Q: What does DFT-r2SCAN give for a neutral vacant O site (VO) (next to 1 Hf and 2 Ti) in Hf2TiGeO8 (P2/m, no. 10) (24 atoms per supercell, pure elements as reference)?
A: The formation energy is 6.11 eV.

Q: What does DFT-r2SCAN give for Sn at the Al position (SnAl) (site 2 of 2) in D022 NbAl3 (site fraction 1/27)?
A: The lattice constant a is 3.847 Å, the lattice constant c is 8.594 Å, the mean distance from the doped site to its 12 nearest neighbours is 2.887 Å and the change in volume per atom is 1.169 %.

Task: estimate the DFT-HSE06 result for Sn3SiGe4 (Cm, no. 8).
Answer: density of states within about 0.4 eV of the Fermi level 0.044 states/eV per atom

Q: What does DFT (LDA) give for MgV2O4 (P3m1, no. 156)?
A: The density of states within about 0.4 eV of the Fermi level is 0.677 states/eV per atom, the spin polarisation near the Fermi level is 58.07 % and the largest spin moment on one atom is 1.429 μB.
In the lab, MgV2O4 (tetragonally distorted spinel, I-4m2) shows an ordered moment of 0.47 μB (for V, neutron diffraction).

Q: What does DFT-PBEsol give for Mo at the Co position (MoCo) in χ-WCo3 (site fraction 1/18)?
A: The density of states within about 0.4 eV of the Fermi level is 0.977 states/eV per atom, the net spin moment of the cell is 0.000 μB and the largest spin moment on one atom is 0.000 μB.

Task: estimate the MGGAC result for Mg at the Ti position (MgTi) in rhombohedral BaTiO3 (R3m, no. 160) (site fraction 1/7).
Answer: net spin moment of the cell 1.996 μB and largest spin moment on one atom 0.110 μB

Q: What does DFT-PBEsol give for Pd4AuSn (C2/m)?
A: The density of states within about 0.2 eV of the Fermi level is 0.425 states/eV per atom.

Q: What does r²SCAN+SOC give for a neutral vacant Rh site (VRh) (next to 8 Rh and 4 Ti) in TiRh5Zn2 (I4/mmm, no. 139) (calculated in a cell of 32 atoms)?
A: The density of states within about 0.4 eV of the Fermi level is 0.719 states/eV per atom.

Q: What does DFT-HSE06 give for V2SiO5 (I41/amd, no. 141)?
A: The calculated widest gap near the Fermi level is 2.312 eV, the calculated gap between filled and empty levels is 2.312 eV and the largest spin moment on one atom is 1.679 μB.

Q: What does DFT-PBEsol give for the (110) surface of CoTe2 (C2/m) (10.0 Å film)?
A: The work function is 4.80 eV.

Q: What does DFT-HSE06 give for HfZrTi2Fe4Ir4Ga4 (I-42m)?
A: The volume is 13.9 Å³/atom.

Task: estimate the HSE06@PBE result for the (001) surface of rutile HfO2 (P42/mnm) (6.4 Å film).
Answer: ionization energy 7.65 eV